MoSeTe (R3m), +3% shear strain between [1-100] and [0001] by PW91 → calculated minimum direct energy gap 1.320 eV
GeO2 (I-4m2) by DFT (PBE) → V/N 17.8 Å3/atom [observed: GeO2 (P42/mnm): volume 9.22 Å³/atom (diffraction)]
Ga₃InB₂N₆ (P3m1, trigonal) by DFT (PBE) (remark: doubtful: it includes the strain energy of another functional's geometry) → formation enthalpy -0.16 eV per atom
SnGeSi₂O₈ (Cmmm, orthorhombic), at 5 GPa by DFT (PBEsol) → lattice parameter a 6.103 Å, unit-cell parameter b 6.249 Å, c lattice constant 5.730 Å, ρ 5.707 g/cm3, average nearest-neighbour interatomic distance 1.813 Å, shortest O–neighbor distance in the first coordination shell 1.765 Å
Ge₂STe (Pm, monoclinic) by DFT (PBE) → calculated minimum direct energy gap 0.268 eV
SnSi₃O₈ (Fmm2, orthorhombic) by DFT (PBE) (remark: doubtful) → hole conductivity effective mass (directional harmonic mean) 1.832 m_0
GaIn₃P₄ (Amm2, orthorhombic), +3.38% shear strain between [100] and [010] by GW (G0W0 from PBE) → calculated minimum direct energy gap 1.144 eV [observed: In0.75Ga0.25P (P63mc): band gap 1.6 eV (nanostructure, 10 K, photoluminescence assigned to band-to-band emission)]
Ta3Ge5 (Pmmm) by PBEsol+SOC → electronic density of states near the Fermi level (within about 0.2 eV) 0.492 states/eV per atom
Ti₈C₅ (R3̄m, rhombohedral), +1.5% biaxial strain in the (0001) plane by r2SCAN meta-GGA → lattice parameter a 6.219 Å, c lattice constant 14.75 Å, ρ 4.468 g/cm3, average nearest-neighbour interatomic distance 2.127 Å, shortest C–neighbor distance in the first coordination shell 2.115 Å, d_max from C to its first coordination shell 2.187 Å [observed: unstrained Ti8C5 (trigonal ordered, R-3m): a = 6.115, c = 14.9 Å]
NbTaYLaO₈ (P2, monoclinic) by DFT (PBEsol) → V/N 12.8 Å3/atom
GeSiN₂O (P1, triclinic), P1 order with 52% unlike pairs by MS2 (remark: doubtful: it includes the strain energy of another functional's geometry) → formation enthalpy -1.10 eV per atom
Al₆NbMo (C2/m, monoclinic) by PET-OMat-S (machine-learned potential) → formation enthalpy -0.35 eV per atom
CuI, 2D form, +3% uniaxial strain in its plane, at right angles to a shortest lattice vector, other dimensions held by HSEsol → ionization potential (IP) 5.80 eV
K2TaBiO6 (P4/mmm) by SCAN (remark: doubtful) → electronic density of states near the Fermi level (within about 0.2 eV) 0.119 states/eV per atom
Ga3P2As (Imm2) by r²SCAN+D3(BJ) → calculated minimum direct energy gap 1.948 eV
TlCr₂ (I4/mmm, tetragonal), +1% uniaxial strain along [001] by DFT (PBE) → lowest q = 0 optical phonon frequency ν_opt (minus sign if imaginary) 110.0 cm^-1